First-principles data

Nb6PbTe8 in P-3 was studied in r2SCAN, where its compression modulus equals 73 GPa.
Within r2SCAN, ScYSrTe4 in Pnma is found to have a compression modulus of 45 GPa.
Ag3Pd6Ge in C2/m was studied in r2SCAN, where its compression modulus equals 143 GPa.
Within r2SCAN, GaNiLa3 in C2/m is found to have a compression modulus of 45 GPa.
Ge2TeSe in R-3m was studied in r²SCAN+rVV10, where its compression modulus equals 59 GPa. Experiment gives Ge2TeSe (alloy, R3m) a bulk modulus of 43 GPa (synchrotron powder XRD in a diamond anvil cell).
Within r2SCAN, ULi4O5 in I4/m is found to have a compression modulus of 88 GPa.
Within r2SCAN, RbCuZrS3 in Cmcm (no spin) is found to have a compression modulus of 43 GPa.
Pt3LaSi in P4mm was studied in r2SCAN, where its compression modulus equals 156 GPa.
Within r2SCAN, Ti3GeO8 in P2/m is found to have a compression modulus of 237 GPa.
Within r²SCAN+rVV10, Zr2Co2Zn in Immm is found to have a compression modulus of 145 GPa.
Within r2SCAN, Fe3Se4S2 in Pm is found to have a compression modulus of 132 GPa.
Within r2SCAN, CuLuSrSe3 in Cmcm is found to have a compression modulus of 54 GPa.
Nb2AlC MAX phase in P63/mmc was studied in r2SCAN, where its compression modulus equals 186 GPa. As measured, it has a bulk modulus of 165 GPa (polycrystal, ultrasonic speeds of sound).
Within r2SCAN, Be4TeO7 in F-43m is found to have a compression modulus of 201 GPa.
Within r²SCAN+rVV10, HgAg4Ge2S7 in Cc is found to have a compression modulus of 54 GPa.
InAu2Zr2 in P4/mbm was studied in r2SCAN, where its compression modulus equals 136 GPa.
Within r2SCAN, Rh2Bi5O12 in C2/m is found to have a compression modulus of 138 GPa.
Fe6ScGe6 in P6/mmm was studied in r2SCAN, where its compression modulus equals 133 GPa.
Within r2SCAN, Ti4CuO2 in Cmcm is found to have a compression modulus of 193 GPa.
Co5Sc6 in Immm was studied in r2SCAN, where its compression modulus equals 88 GPa.
GaNdBaO4 in P2_12_12_1 was studied in r²SCAN+rVV10, where its compression modulus equals 113 GPa.
Within r2SCAN, In5MgO8 in F-43m is found to have a compression modulus of 145 GPa.
AlNi7 in I4/mmm was studied in PBEsol, where its compression modulus equals 218 GPa.
Within r2SCAN, CuTmO2 in R-3m is found to have a compression modulus of 139 GPa.
Within r2SCAN, Al2DyGe2 in P-3m1 is found to have a compression modulus of 80 GPa.
Ga3MnMg2 in R-3m was studied in r2SCAN, where its compression modulus equals 67 GPa.
ErAsSe in Pnma was studied in r²SCAN+rVV10, where its compression modulus equals 87 GPa.
NbZr3C4 in Pm-3m was studied in r2SCAN, where its compression modulus equals 250 GPa.
Ir3NdB2 in P6/mmm was studied in r2SCAN, where its compression modulus equals 250 GPa.
PtAgO2 in P2/m was studied in r2SCAN, where its compression modulus equals 141 GPa.
calcium squarate (CaC4O4) in I4_1/amd was studied in r2SCAN, where its compression modulus equals 68 GPa.
AgCdInSe3 in I-42d was studied in r²SCAN+rVV10, where its compression modulus equals 54 GPa.